r2SCAN+rVV10 run on BiAgSr (P6₃/mmc, No. 194) finished: mean atomic volume = 29.5 Å³ per atom [measured: volume 29.10 Å³/atom (diffraction)]
r2SCAN run on rhombohedral BaTiO3 (R3m) finished: crystallographic density Dx = 5.94 g/cm3, formation energy ΔEcp relative to the most competing phases = -40 meV per atom, crystal binding energy relative to isolated atoms = 6.44 eV atom⁻¹ [measured: BaTiO3 (phase not stated): density 6.02 g/cm³ (with 0.45 wt% Fe2O3)]